DFT results

Calculations on TiCoNiAl2 in Pm (1 + 1 superlattice) with PBEsol+DMFT yield a calculated band gap of 0.00 eV.
Calculations on chalcopyrite zinc silicon arsenide with r²SCAN (remark: doubtful) yield a mean electron effective mass of 0.35 electron masses.
Calculations on LiTlCl4 in C2/m with HSE06+D3(BJ) yield a formation energy of -1.23 eV per atom.
With GGA-PBEsol, we obtain for Ta4FeP in P4/mcc a calculated band gap of 0.00 eV.
With BLYP, we obtain for VSi2 in I4/mmm a density of states within about 0.4 eV of the Fermi level of 0.431 states/eV per atom.
Calculations on U2CuAuSn2 in P-3m1 (2 + 2 superlattice) with r²SCAN yield a volume of 21.2 Å³ per atom.
Calculations on NbVC2 in Pmmm (3 + 3 superlattice) with SevenNet-l3i5 (machine-learned potential) yield a volume of 10.3 Å³ per atom.
Calculations on a 2D sheet of gallium selenide (GaSe) (two layers, parallel, Se over a deeper Se) with PBEsol+D3(BJ) yield an ionization potential of 5.25 eV.
Calculations on Ba3GeO in Pm-3m with GGA-PBEsol yield a volume of 29.8 Å³ per atom.
Calculations on Mg3ZnSe2S2 in Pm (2 + 2 superlattice) with GGA-PBEsol yield a formation energy of -1.15 eV per atom.
Calculations on YPt2Ga2 in P4/nmm with SevenNet-0 (machine-learned potential) yield a bulk modulus of 121 GPa.
With r²SCAN, we obtain for W2IrRh in Pmma (2 + 2 superlattice) a mean distance from Rh to its 12 nearest neighbours of 2.756 Å.
With mBJ, we obtain for Ag2ScAlO4 in P2/m (1 + 1 superlattice) a hole mass (harmonic mean over directions) of 1.108 m_e.
With r²SCAN, we obtain for Sr2Pd2Ga in Fdd2 a density of states within about 0.4 eV of the Fermi level of 0.472 states/eV per atom.
With r²SCAN, we obtain for Ni3Cu in C2/m (remark: doubtful: it includes the strain energy of another functional's geometry) a formation energy of 0.04 eV per atom.
Calculations on Ca3MgN in Pm-3m with r²SCAN yield a density of states within about 0.4 eV of the Fermi level of 0.630 states/eV per atom.
With r2SCAN+rVV10, we obtain for Na4SiGeO6 in Cm (1 + 1 superlattice) a calculated band gap of 4.04 eV.
With SCAN, we obtain for ScInAl2Sb4 in P3m1 (1 + 1 superlattice) a density of states within about 0.4 eV of the Fermi level of 0.307 states/eV per atom.
With GGA-PBEsol, we obtain for cubic perovskite SrNbO3 a density of states within about 0.4 eV of the Fermi level of 0.237 states/eV per atom.
Calculations on rocksalt indium arsenide in Fm-3m with DFT-LDA yield a volume of 22.5 Å³ per atom. In the lab, InAs (F-43m) shows a volume of 27.79 Å³/atom (diffraction).
With MS1, we obtain for TiWSi2O8 in Pmm2 (2 + 2 superlattice) (remark: doubtful: it includes the strain energy of another functional's geometry) a formation energy of -2.46 eV per atom.
With r2SCAN+rVV10, we obtain for Sc4Mn4Si3Ge in Pm a net magnetic moment of 1.12 μB per atom.
With PET-OMAD-S (machine-learned potential), we obtain for Sr2Ag2Pd2ZnGe3 in P-4m2 (1 + 1 superlattice) a shear modulus (Hill average) of 27.52 GPa, a Young's modulus (Hill average) of 74.12 GPa, an elastic constant C11 of 127.0 GPa, an elastic constant C12 of 36.30 GPa, an elastic constant C13 of 72.14 GPa and an elastic constant C33 of 115.0 GPa.
With MS-B86bl, we obtain for MgPbBi2 in P4/mmm a density of states within about 0.4 eV of the Fermi level of 0.511 states/eV per atom.
Calculations on MoSi2-type Ti2Zn with DFT-LDA yield a density of states within about 0.4 eV of the Fermi level of 0.941 states/eV per atom.
With r²SCAN, we obtain for Co3Ni3Pt2 in Pmmm (1 + 1 superlattice) a net magnetic moment of 1.14 μB per atom.
With PET-OMat-S+D3(BJ) (machine-learned potential), we obtain for Cs2AuCuTeSe in Cm (1 + 1 superlattice) a shear modulus (Hill average) of 5.72 GPa, a Young's modulus (Hill average) of 15.24 GPa, a highest zone-centre vibration of the computed cell of 284.1 cm⁻¹, a Poisson's ratio (Hill average) of 0.332, a longitudinal speed of sound in a polycrystal of 2.107 km/s and a transverse speed of sound in a polycrystal of 1.056 km/s.
With r²SCAN, we obtain for BaLaLuO2 in P4/mmm (1 + 1 superlattice) a formation energy of -2.46 eV per atom.
With GGA-PBEsol, we obtain for Sc2ZrO in P63/mmc a volume of 16.8 Å³ per atom.
With rigid-ion Morse (force field), we obtain for zirconium germanate (ZrGeO4) in I41/amd a volume of 11.8 Å³ per atom. As measured, ZrGeO4 (I41/a) has a volume of 10.41 Å³/atom (diffraction).
With GGA-PBEsol, we obtain for LaAlTeSe in P1 (2 + 2 superlattice) a volume of 26.0 Å³ per atom.
Calculations on AgPtCu2 in P2/m (3 + 3 superlattice) with mBEEF yield a density of states within about 0.4 eV of the Fermi level of 0.342 states/eV per atom.